compound; space group; system; functional; remark; computed E_gap [eV]; measured
Al3RhN; Pm-3m; on the lattice of Fe3RhN; DFT (LDA); -; 0.0; -
SnCSi6; R3m; -; GFN1-xTB (tight binding); -; 0.0; -
Cu2ZnSnS4; I-4; -; WC; -; 0.2; -
orthorhombic GeS; Pnma; -1.5% biaxial strain in the (100) plane; HSE06@PBE; -; 1.3; unstrained GeS (Pnma): band gap = 1.8 eV (300 K)
AsSbSeTe2; -; freestanding sheet; DFT-PBE; -; 0.3; -
SnReS4; P-6m2; -1.5% uniaxial strain along [1-100]; optB88-vdW; -; 0.0; -
Ga5AlSb6; P3m1; -1.5% biaxial strain in the (11-20) plane; DFT (LDA); doubtful: the gap is so narrow that the bands may be crossed or inverted; 0.0; -
ordered In0.5Al0.5P; P3m1; -; GW (G0W0 from PBE); -; 2.1; In0.5Al0.5P (alloy, F-43m): smallest direct gap = 2.69 eV (film, 5 K)